DFT results

formula; symmetry; system; method; volume [Å³ per atom]; experiment
GeSi9; R3m; -0.8% uniaxial strain along [0001]; PET-OMAD-S (machine-learned potential); 20; -
Li2RhAl; F-43m, No. 216; +3.6% uniaxial strain along [110]; MACE-MPA-0 (machine-learned potential); 14; unstrained Li2RhAl (F-43m): volume 13.57 Å³/atom (diffraction)